Simulation summary

GGA-PBE run on tetragonal Ta2Co [I4/mcm], (101)-oriented surface, 5.8-Å-thick slab finished: avg. NN distance rNN = 2.521 angstrom, separation of the film's two opposite outermost atomic planes = 4.209 angstrom, shortest interatomic distance d_min = 2.458 angstrom
LDA run on Ge2SeS, isolated sheet finished: ionization potential = 4.49 eV
PBE+D3(BJ) run on Sb4SSe2Te3 [Cm] finished: a-axis lattice constant = 19.43 angstrom, unit cell dimension b = 4.123 angstrom, unit-cell parameter c = 7.117 angstrom, D_calc = 6.218 g cm⁻³, avg. NN distance rNN = 2.878 angstrom, conventional-cell β = 97.02 deg
PET-MAD-S 1.6 (machine-learned potential) run on ZrTi3Si8 [Amm2], neutral Zr-on-Ti antisite (site 1 of 2), 36-atom cell, from the pure elements finished: energy of formation = -0.24 eV
MACE-MPA-0 (machine-learned potential) run on MgZnO2 [Amm2], neutral O interstitial, under -0.5% of biaxial strain in the (10-10) plane, 32-atom cell, from the pure elements finished: energy of formation = 1.50 eV
PET-OMat-S (machine-learned potential) run on tetragonal Ca2ZnN2 [I4/mmm] finished: formation enthalpy = -0.76 eV/atom; vs lab value: formation enthalpy = -379 kJ/mol (298 K, calorimetry)
GGA-PBE run on rock-salt CdO, (001)-oriented surface, 9.4-Å-thick slab finished: computed bandgap = 0.00 eV; vs lab value: bulk CdO (Fm-3m): optical gap = 2.1 eV (mostly optical values, may exceed electronic gap)
LDA run on CaCu5-type YCo5 finished: V/N = 12.8 Å³ per atom; vs lab value: volume = 13.88 Å³/atom (diffraction)
GGA-PBE run on WMoS4 [Pm], sheet, 4 layers finished: computed lowest direct bandgap = 1.500 eV; vs lab value: bulk WMoS4 (alloy, P63/mmc): smallest direct gap = 1.92 eV (80 K, reflectance)
PBE+D3(BJ) run on LiInTe2 [P3m1], (11-20) surface, 6.9 Å film finished: ionization potential = 5.31 eV
r²SCAN run on B4 MgO, (11-20)-oriented surface, 5.0-Å-thick slab finished: avg. NN distance rNN = 1.918 angstrom, separation of the film's two opposite outermost atomic planes = 3.228 angstrom, shortest interatomic distance d_min = 1.900 angstrom
PBE+D3(BJ) run on tetragonal MgCdO2 [P4/mmm] (remark: doubtful: it includes the strain energy of another functional's geometry) finished: E_mix (ref. MgO and CdO, both Fm-3m) = 146.6 meV/atom
GGA-PBEsol run on rhombohedral Zr2CN [R-3m], (11-20)-oriented surface, 4.9-Å-thick slab finished: avg. NN distance rNN = 2.236 angstrom, separation of the film's two opposite outermost atomic planes = 3.292 angstrom, shortest interatomic distance d_min = 2.216 angstrom
GGA-PBE run on tetragonal K2TaNbO6 [P4/mmm], W_Nb, 1-in-4 replacement finished: a-axis lattice constant = 4.017 angstrom, unit-cell parameter c = 8.039 angstrom, mean dopant-site bond length (CN = 6) = 1.957 angstrom, relative change in mean atomic volume = -0.580 %
GGA-PBEsol run on AgInBi [Imm2] finished: V/N = 24.1 Å³ per atom
PBE+D3 run on zinc-blende ZnS [F-43m] finished: V/N = 19.5 Å³ per atom; vs lab value: volume = 19.84 Å³/atom (diffraction)